formula, space group, system, functional, remark, result, measured
GeSi2Te5, #164, -, r2SCAN+rVV10, -, magnetic moment 0.0 μ_B/atom, -
BH4Rb, #137, -, HSE06, -, computed smallest direct gap 7.27 eV, -
CsKP2, #19, -, HSE06, -, computed band gap Eg 1.4 eV, -
S5SiSr2Zn, #14, -, r2SCAN, -, cell volume per atom 23 A^3/atom, -
Ir2Si3Te3, #148, -, r2SCAN+D4, -, shear modulus G 78 GPa; modulus of elasticity 191 GPa, -
CuOsO3, R-3c, -, r2SCAN+U, -, saturation magnetic polarisation Js 0.00 T, -
Cl12Ga3KTe8, #155, -, r2SCAN+rVV10, -, cell volume per atom 32 A^3/atom, -
GeS2, C2, -, HSE06, -, cell volume per atom 49 A^3/atom, GeS2 (I-42d): volume = 22.88 Å³/atom (diffraction)
clinoenstatite-type GeMgO3, -, -, the RPA on two polymorphs, -, RPA correction to ΔE relative to the starting polymorph 0.0 meV per atom; RPA energy relative to the starting structure 0.0 meV per atom, -
CdO5Zn4, #33, -, r2SCAN, -, formation energy -1.5 eV/atom, -
AgNaO2, #58, -, "the learned potential PET-MAD, at its own relaxed structure and not DFT's", -, volume after relaxation with a machine learning potential 12.68 A^3/atom; ML-potential energy of formation for structures optimised with the same potential -0.772 eV/atom; machine-learned force field energy above the hull of competing phases at MLFF-optimised geometries 62 meV per atom, -
AlAu4Sc2Zn(10-12), #164, -, r2SCAN, -, surface formation energy 1.4 J m-2, -
Sc7Si3, I4/mcm, -, r2SCAN, -, formation energy -0.6 eV/atom, -
Se5SnZn3, #51, -, r2SCAN+rVV10, -, cell volume per atom 25 A^3/atom, -
NiSiTi4, #124, -, r2SCAN, -, maximum on-site magnetic moment 0.46 μ_B; saturation magnetic polarisation Js 0.00 T; magnitude of the spin polarization at the Fermi level 0.00 %; energetic preference for ferromagnetism over the lowest-lying alternative ordering -9 meV per magnetic atom, -
NbP5Ti3, #156, -, r2SCAN+rVV10, -, formation energy -1.1 eV/atom, -
Ga2MgP4Zn2, #160, nonmagnetic calculation, r2SCAN+rVV10, -, formation energy -0.5 eV/atom, -
SrVO3F, P-62c, -, r2SCAN+rVV10, -, magnetic moment 0.0 μ_B/atom, -
Au7BiCr, #160, -, r2SCAN, -, cell volume per atom 19 A^3/atom, -
Sc2Ir5GaB2, P4/mbm, -, r2SCAN, -, calculated density 14.24 g/cm^3; decomposition energy (negative if stable) -88 meV per atom; cohesive energy Ec 6.80 eV/atom; DOS at the Fermi level 0.11 per eV per atom, -
AlO4V2, #12, -, r2SCAN+U, not an altermagnet, current spin polarization P (maximized over direction) 0.00 %; maximum altermagnetic spin splitting 0.00 eV; average AM spin splitting 0.000 eV, -
CoRh2, #62, -, r2SCAN, -, cell volume per atom 13 A^3/atom, -
BeSiN2, P3m1, -, r2SCAN, -, magnetic moment 0.0 μ_B/atom, -
Li7O2, #164, -, r2SCAN, -, calculated density 1.26 g/cm^3; decomposition energy (negative if stable) 97 meV per atom; cohesive energy Ec 3.08 eV/atom; DOS at the Fermi level 0.16 per eV per atom, -
Y2PtSe5, P21/m, -, r2SCAN+rVV10, -, cell volume per atom 26 A^3/atom, -
Be37P26Si5, #21, -, HSE06, -, computed band gap Eg 1.2 eV, -
AuMg2Zr, #12, -, r2SCAN, -, formation energy -0.3 eV/atom, -
FeTiW6, #166, -, r2SCAN, -, cell volume per atom 15 A^3/atom, -
CoGe7, Pmn21, -, r2SCAN, -, formation energy 0.0 eV/atom, -
GeO7W2, #2, -, r2SCAN+U+rVV10, -, formation energy -2.0 eV/atom, -
BeMoO4, P-1, -, r2SCAN+rVV10, -, cell volume per atom 13 A^3/atom, -
Hf5Fe2Cu, P3m1, -, r2SCAN, -, formation energy -0.1 eV/atom, -